Simulation summary

Co3PtGe2Si2 [Pm, monoclinic] by TPSS => mean density of states in a window of roughly ±0.2 eV centred on EF 0.388 states/eV per atom
AlLuO3 [R3c, rhombohedral], -0.8% (0001) biaxial strain by rSCAN => conduction-band effective mass 0.42 m₀
Ga2NP [P3m1, trigonal] by PET-MAD-S 1.6 (machine-learned potential) => shear modulus (VRH average) 62.11 GPa, Young's modulus (Voigt–Reuss–Hill average) 158.2 GPa, c11 194.9 GPa, c12 72.29 GPa, c13 65.71 GPa, c33 258.1 GPa
S [Pbam] by PBE+D3(BJ) => cell volume per atom 20.6 Å^3/atom; vs lab value: S (Fddd): volume 26.15 Å³/atom (293 K, diffraction)
In3Au3N2Sb2 [P4mm, tetragonal] by PET-MAD-S 1.6 (machine-learned potential) => cell volume per atom 20.7 Å^3/atom
InScO3 [R32, rhombohedral], uniaxial ε_[11-20] = +1.6%, ε⊥ = 0 by PBEsol => mean distance to the closest neighbouring atom 2.105 angstrom, shortest bond length from O to its first coordination sphere 2.076 angstrom, longest O bond length in the first coordination shell 2.291 angstrom
cubic K3Sb by HSE06 => computed Eg^dir 1.477 eV; vs lab value: band gap 1.4 eV (cubic, p-type photocathode)
CdZnS2 [Cm], on the lattice of CdZnSe2 by r2SCAN => computed bandgap energy 1.55 eV
Nb2S3Se, 2D sheet by PBE => mean density of states in a window of roughly ±0.2 eV centred on EF 0.829 states/eV per atom, mean 2D Young's modulus 87.54 N/m
matlockite-type SrFBr, +5.4% shear deformation between [001] and [110] by PBE+D3+SOC => conduction-band effective mass 0.52 m₀
Sc5Al2N7 [R-3m], +4.5% uniaxial strain along [11-20], other dimensions held by PET-OMAD-S+D3(BJ) (machine-learned potential) => strain energy per atom 26.48 meV atom⁻¹, uniaxial normal stress (compression negative) 17.68 GPa
Ni3Pt2Ge2Si3 [P3m1, trigonal] by PET-OMat-S (machine-learned potential) => cell volume per atom 15.5 Å^3/atom
GaBP2 [R3m] by PBE+D4 => c13 46.61 GPa, c33 286.2 GPa, c44 78.04 GPa, ν (Hill average) 0.193, theoretical Vickers hardness (Hv, empirical model) 12.63 GPa, isotropic aggregate VP 7.616 km/s
ψ-In2Au3, +1% [11-20] uniaxial strain by PBE => cell volume per atom 22.0 Å^3/atom
W2MoO9 [P-3m1], +3% uniaxial strain along [0001], other dimensions held by r2SCAN (remark: doubtful) => strain energy per atom 12.25 meV atom⁻¹
Au2InN [P4/mmm, tetragonal] by RPBE => ΔHf 0.68 eV atom⁻¹
Ga4YN5 [Immm, orthorhombic] by PBE => mass per unit volume 6.678 g/cm3, mean distance to the closest neighbouring atom 2.119 angstrom, cell parameter a 3.094 angstrom, b-axis length 4.561 angstrom, lattice parameter c 15.43 angstrom, ⟨d⟩ from the Ga site to its 6 NNs 2.194 angstrom
Mg6S5Se [P3m1, trigonal] by PBE0@PBE => computed Eg^dir 4.457 eV
Ga2Te5 [I4/m, tetragonal] by LDA => computed bandgap energy 0.87 eV; vs lab value: Ga2Te5 (I4/m): smallest direct gap 1.36 eV (film, optical absorption corrected for scattering)
Fe2CoPd [P4/mmm], -3.6% biaxial strain in the (001) plane, other dimensions held by EAM (force field) => strain energy per atom 37.94 meV atom⁻¹, avg. in-plane stress (+ = tension) -14.69 GPa
SnSiO4 [Pc], -1% biaxial strain in the (001) plane by r2SCAN (remark: doubtful) => hole effective mass (harmonic mean over directions) 4.875 m₀
Zn5Mg3S8 [Pm, monoclinic], biaxially strained by +2% in the (100) plane, cell otherwise fixed by LDA => conduction-band effective mass 0.18 m₀
HfTa3C4 [Pm-3m], at 7.5 GPa by RPBE => cell volume per atom 11.4 Å^3/atom
Al4PtCoCu2 [Cmmm, orthorhombic] by MACE-MPA-0 (machine-learned potential) (remark: doubtful: it relaxed to a cell whose proportions differ from the given one's by over 8%) => cell volume per atom 13.1 Å^3/atom
Al4NPAs2 [Cm, monoclinic] by PBEsol (remark: doubtful: it includes the strain energy of another functional's geometry) => ΔHf -0.58 eV atom⁻¹
SnSiS4 [P3m1] by r²SCAN+D3(BJ) => conduction-band effective mass 0.45 m₀
NbSr3LiO6 [R-3c, rhombohedral] by r²SCAN+D3(BJ) => shear modulus (VRH average) 53.59 GPa, Young's modulus (Voigt–Reuss–Hill average) 137.3 GPa, c11 193.7 GPa, c12 84.10 GPa, c13 49.94 GPa
Ni3Ag3Mn2 [P-4m2, tetragonal] by PBE (remark: doubtful) => mean density of states in a window of roughly ±0.2 eV centred on EF 0.323 states/eV per atom, spin polarization near EF 17.72 %
rock salt TiC, -0.75% (001) biaxial strain by PW91 => mean density of states in a window of roughly ±0.2 eV centred on EF 0.146 states/eV per atom
TiHgSnTe4 [R3m, rhombohedral] by r2SCAN => mean density of states in a window of roughly ±0.2 eV centred on EF 0.455 states/eV per atom, spin polarization near EF 60.68 %, maximum spin magnetic moment on a single atom 0.512 Bohr magnetons
TaPV2O10 [P4] by PBEsol (remark: doubtful) => hole effective mass (harmonic mean over directions) 1.486 m₀
Ge2SnSiO8 [Pm, monoclinic], -0.5% (001) biaxial strain by PBEsol => cell parameter a 4.424 angstrom, b-axis length 2.911 angstrom, lattice parameter c 9.015 angstrom, mass per unit volume 6.008 g/cm3, mean distance to the closest neighbouring atom 1.867 angstrom, shortest bond length from Ge to its first coordination sphere 1.889 angstrom